Calculated properties

Within MACE-MPA-0 (machine-learned potential), NiRuCo2 (space group Cmmm, orthorhombic) is found to have a V/N of 11.9 Å³ per atom.

Within revTPSS, 4H-carborundum (space group P6_3mc, hexagonal) (at 12 GPa, started as P63mc (form 1)) is found to have a V/N of 9.8 Å³ per atom. Experimentally, SiC (R3m) at ambient pressure has a volume of 10.33 Å³/atom (diffraction).

Within GGA-PBE, In2AsSb (space group P-4m2, tetragonal) (-2.25% biaxial strain in the (100) plane) is found to have a V/N of 32.1 Å³ per atom.

Ga2In2SSe3 (space group P3m1, trigonal) was studied in r2SCAN+D3(BJ), where its V/N equals 26.2 Å³ per atom.